Computed values

Compound & Symmetry & System & Method & Remark & Result & experiment \\
\hline
GaAlO$_{3}$ & R32, #155 & Zn substituting for Al (Zn$_\text{Al}$), 1-in-8 replacement & PBEsol & - & calculated widest gap near the Fermi level 3.634 eV; calculated gap between filled and empty levels 0.000 eV & GaAlO3 (alloy, R-3c): band gap 6.45 eV (film, XPS energy-loss onset) \\
Mg3La & Fm-3m & Nd substituting for La, 1 in 8 & PBEsol & doubtful & substitution energy 0.16 eV & - \\